According to PET-OMAD-S (machine-learned potential), thoreaulite (O6SnTa2) (-4.5% biaxial strain in the (010) plane, other dimensions held) has a strain energy E_s of 44.51 meV/atom and a mean biaxial stress (tension positive) of -13.33 GPa.
At the MS0 level, As2SbTe3 (space group P-3m1) shows a calculated energy gap of 0.00 eV.
According to DFT (PBEsol), MnFe4Ni3 (space group C2) (remark: doubtful) has a magnetic moment of 0.85 μB/atom.
At the AM05 level, rhombohedral AgAlF6 (space group R-3) shows a mean atomic volume of 11.9 Å³ per atom.
At the r²SCAN+D3(BJ) level, rhombohedral Sc6SnTe10 (space group R-3m) (+1.5% biaxial strain in the (0001) plane) shows a mean atomic volume of 30.8 Å³ per atom.
According to r²SCAN+D3(BJ), C4H3F2N (space group Pbca) (at 2 GPa) (remark: doubtful) has a c-axis lattice parameter of 12.53 Å, a minimum distance from F to its nearest neighbors of 1.339 Å, a maximum first-shell bond length around fluorine of 1.345 Å and a ΔV/V_0 of -9.990 %. Experimentally, C4H3F2N (Pbca) has a = 5.551, b = 11.017, c = 13.597 Å (120 K, diffraction, on the paper's own axes).
According to rVV10, TaMoSi2 (space group R-3m) (remark: doubtful: it includes the strain energy of another functional's geometry) has a formation energy from the elements of 0.21 eV per atom.
According to HSE06 hybrid DFT, rhombohedral Ba2LaO6Ta (space group R-3) (+1.5% uniaxial strain along [1-100], other dimensions held) has a calculated lowest direct bandgap of 5.169 eV, a strain energy E_s of 1.786 meV/atom and a uniaxial stress (tension positive) of 2.903 GPa.
According to PET-MAD-S 1.6 (machine-learned potential), monoclinic AgAlCdTe3 (space group Cm) (+1.6% biaxial strain in the (001) plane) has a mean atomic volume of 32.6 Å³ per atom.
At the DFT (PBEsol) level, tetragonal Au4CaPt2 (space group I4/mmm) shows a mean atomic volume of 18.1 Å³ per atom.
At the sX-LDA level, orthorhombic N2OSSb2Th4 (space group C222) shows a photon energy at which the absorption coefficient reaches 10 μm⁻¹ of 1.189 eV, a power reflection coefficient at 589 nm of 38.01 %, a real part of the complex refractive index at 589 nm of 3.878, an extinction coefficient k at 589 nm of 1.108, a real part of the complex refractive index at 193 nm of 1.611 and an extinction coefficient k at 193 nm of 1.745.
At the r²SCAN+D3(BJ)-ATM level, tetragonal Ca2LiO6Ru (space group I4/m) (+0.8% uniaxial strain along [110]) shows a magnetic moment of 0.10 μB/atom.
At the vdW-DF-C09 level, tetragonal MoRu4Ti5 (space group P4/mmm) shows a density of states within about 0.2 eV of the Fermi energy of 0.546 states/eV per atom.
At the r²SCAN+D3(BJ)-ATM level, C16H4Cl4N4 (space group P-1) shows a mean atomic volume of 12.7 Å³ per atom. In the lab, it shows a volume of 12.89 Å³/atom (296 K, diffraction).
At the SevenNet-l3i5 (machine-learned potential) level, rhombohedral N7Ti5VZr (space group R3m) shows an elastic constant C44 of 139.7 GPa, an isotropic Poisson ratio (VRH) of 0.317, a polycrystalline P-wave velocity of 8.763 km s⁻¹, a S-wave velocity of the polycrystalline material of 4.538 km s⁻¹ and a Debye temperature (elastic) of 706.6 K.
According to SOGGA11-X, monoclinic CuF3 (space group C2/m) has a magnetic moment of 0.50 μB/atom.